First-principles data

[GFN1-xTB (tight binding)] rock-salt GaP (Fm-3m), at 1.5 GPa: cell volume per atom = 18 Å³ per atom [experiment: GaP (F-43m) at ambient pressure: volume 20.24 Å³/atom (diffraction)]
[GFN1-xTB (tight binding)] ZrSi5N8 (I-4): lowest zone-center optical phonon frequency (negative if imaginary) = 108.8 cm^-1
[PBEsol] Ga3PAs2 (P63mc), +1.6% biaxial strain in the (10-10) plane: cell volume per atom = 22 Å³ per atom
[PBE] BaSrHfZrO6 (F-43m): cell volume per atom = 15 Å³ per atom
[AM05] ZrN (#194), uniaxial [11-20] strain of +1.5% (remark: doubtful): mean Fermi speed = 4.758 10⁵ m/s
[Stillinger-Weber (force field)] Cd3Zn3S5Se (#156), uniaxial [11-20] strain of +2%: E_strain = 2.956 meV per atom, uniaxial normal stress (compression negative) = 2.100 GPa
[PBEsol] Rb8SnGeS8 (#216), uniaxial [001] strain of +1.5%: calculated smallest valence-to-conduction band gap at the same k-point = 2.014 eV
[PBE] SrMnSi2 (#139), P = 2 GPa (remark: doubtful): density of states within about 0.2 eV of the Fermi energy = 0.653 states/eV per atom
[vdW-DF-C09] NbPCl (P-6m2): density of states within about 0.2 eV of the Fermi energy = 0.480 states/eV per atom
[PBEsol] SbNbO4 (#65): cell volume per atom = 13 Å³ per atom [experiment: SbNbO4 (Pna21): volume 13.47 Å³/atom (diffraction)]
[rSCAN] B6N5P (#155), P = 2 GPa: calculated smallest valence-to-conduction band gap at the same k-point = 2.238 eV
[PET-OMat-S (machine-learned potential)] CuInPI (#24), +1.5% isotropic strain within the (100) plane: cell volume per atom = 28 Å³ per atom
[PBEsol] tetragonal BaTiO3, +1% biaxial strain in (001), no Poisson relaxation: average nearest-neighbor distance ⟨dNN⟩ = 2.098 angstrom, smallest first-neighbour distance of titanium = 1.834 angstrom, longest Ti bond length in the first coordination shell = 2.236 angstrom
[GW (G₀W₀@PBE)] TiSiC2 (#156), uniaxial [0001] strain of -2% (remark: doubtful: the step to a band edge, which was taken from another method's bands, may not hold here): calculated band gap = 1.8 eV
[PBE] HfTi3O8 (#65), uniaxial [100] strain of +1%: longest Ti bond length in the first coordination shell = 2.045 angstrom, average Poisson strain = -0.130 %
[r2SCAN] MgZnHgTe3 (#44): formation energy = -0.6 eV atom⁻¹